{"compound": "Ta3B2", "system": "(101)-oriented film, about 9 Å thick, with Hf for the outermost Ta", "method": "DFT (r2SCAN)", "work function [eV]": 3.56}
{"compound": "TiVCrMn", "space_group": "P4mm", "system": "(110) surface, 8.2 Å film", "method": "DFT-PBEsol", "surface energy [J/m2]": 2.95}
{"compound": "DyTiGe", "system": "(001)-oriented film, about 8 Å thick, with Er for the outermost Dy", "method": "DFT-PBEsol", "density of states within about 0.2 eV of the Fermi level [states/eV per atom]": 3.129, "spin polarisation near the Fermi level [%]": -67.20, "largest spin moment on one atom [μB]": 2.487}
{"compound": "NbW4S8Se2", "space_group": "Cm", "method": "r²SCAN+rVV10", "mean spacing of the layers [Å]": 6.210}
{"compound": "trigonal TiCrN2", "space_group": "P-3m1", "system": "In_Cr (site 2 of 2), 1 in 12", "method": "hybrid DFT (HSE06)", "remark": "not the ground state", "density of states within about 0.4 eV of the Fermi level [states/eV per atom]": 0.179, "spin polarisation near the Fermi level [%]": -19.99, "net spin moment of the cell [μB]": 28.92, "largest spin moment on one atom [μB]": 2.679}
{"compound": "rhombohedral In2Al3N5", "space_group": "R3m", "system": "V_N^× (site 4 of 5), 40-atom cell, from the pure elements", "method": "DFT (r2SCAN)", "defect formation energy [eV]": 4.48}
{"compound": "Zr6AlGaP", "space_group": "P-6", "method": "hybrid DFT (HSE06)", "calculated band gap [eV]": 0.00}
{"compound": "Ti3B4", "space_group": "C2/m", "system": "Cd substituting for Ti (7-fold site), 1 in 15", "method": "r²SCAN+SOC", "density of states within about 0.4 eV of the Fermi level [states/eV per atom]": 0.347}
{"compound": "wolframite-type MgMoO4", "space_group": "P2/c", "system": "Sc substituting for Mo, 1 in 4", "method": "DFT (LDA)", "remark": "doubtful", "calculated widest gap near the Fermi level [eV]": 2.137, "observed": "MgMoO4 (C2/m): optical gap 4.97 eV (the energy at which the edge's Urbach tails converge, from 100 to 500 K, by optical absorption, on a single crystal)"}
{"compound": "monoclinic In2Ga2AsSb3", "space_group": "Pm", "system": "Ge_In (site 2 of 2), 1 in 8", "method": "DFT (r2SCAN)", "lattice constant a [Å]": 7.233, "lattice constant b [Å]": 4.378, "lattice constant c [Å]": 7.598, "mean distance from the doped site to its 4 nearest neighbours [Å]": 2.660, "change in volume per atom [%]": -0.644}
{"compound": "CuAgCdI4", "space_group": "C2", "method": "hybrid DFT (HSE06)", "calculated band gap [eV]": 2.74}
{"compound": "rhombohedral CaCu3", "space_group": "R-3m", "method": "DFT (r2SCAN)", "density of states within about 0.2 eV of the Fermi level [states/eV per atom]": 0.379, "mean Fermi velocity [10⁵ m/s]": 7.485}
{"compound": "Sc3Rh", "space_group": "Pnma", "system": "(010) surface, 12.6 Å film", "method": "DFT (r2SCAN)", "mean distance to the nearest neighbour [Å]": 2.595, "distance between the film's outermost nuclei [Å]": 11.49, "shortest distance between two atoms [Å]": 2.535}
{"compound": "tetragonal VPdAu", "space_group": "I4mm", "method": "SevenNet-0 (machine-learned potential)", "volume [Å³/atom]": 15.6}
{"compound": "hexagonal Mg3CuAl3Ge2", "space_group": "P-62m", "system": "(10-10) surface plane, 11.6 Å film", "method": "AM05", "work function [eV]": 3.56}
{"compound": "Mo3PtSe2S2Te4", "space_group": "Cm", "method": "DFT (r2SCAN)", "energy of formation [eV/atom]": -0.49}
{"compound": "monoclinic ruthenium diselenide (RuSe2)", "space_group": "C2/m", "system": "two-dimensional (2D) nanosheet, 1 layer", "method": "r²SCAN+D3(BJ)", "energy of formation [eV/atom]": -0.30}
{"compound": "trigonal Sn3Ge2Si3", "space_group": "P3m1", "system": "V_Ge^× (next to 4 Si), 32-atom cell, from the pure elements", "method": "SevenNet-l3i5 (machine-learned potential)", "remark": "doubtful: the cell's symmetry or starting geometry may have kept it from a lower structure", "defect formation energy [eV]": 1.32}
{"compound": "tetragonal Ni4Cu5", "space_group": "I4/mmm", "method": "DFT-PBEsol", "net moment [μB/atom]": 0.05}
{"compound": "NaSnF2Br", "space_group": "P21/m", "system": "(010) surface, 8.1 Å film", "method": "MVS", "ionization energy [eV]": 5.80}
{"compound": "trigonal Ta2NbCN2", "space_group": "P3m1", "system": "B_N (next to 6 Ta), 1 in 8", "method": "r²SCAN+rVV10", "remark": "doubtful: it includes the strain energy of another functional's geometry", "substitution energy [eV]": 3.85}
{"compound": "InAl5P4Sb2", "space_group": "P3m1", "system": "neutral Al vacancy (site 1 of 5), 48-atom cell, from the pure elements", "method": "DFT (r2SCAN)", "defect formation energy [eV]": 3.73}
{"compound": "TaTi3Co12", "space_group": "Immm", "method": "DFT-PBEsol", "mean distance from Ta to its 12 nearest neighbours [Å]": 2.545}
{"compound": "TaPd6Cu5", "system": "(010)-oriented film, about 12 Å thick ({110} on the underlying tetragonal axes), with Ni for the outermost Cu", "method": "hybrid DFT (HSE06)", "remark": "doubtful", "work function [eV]": 4.44}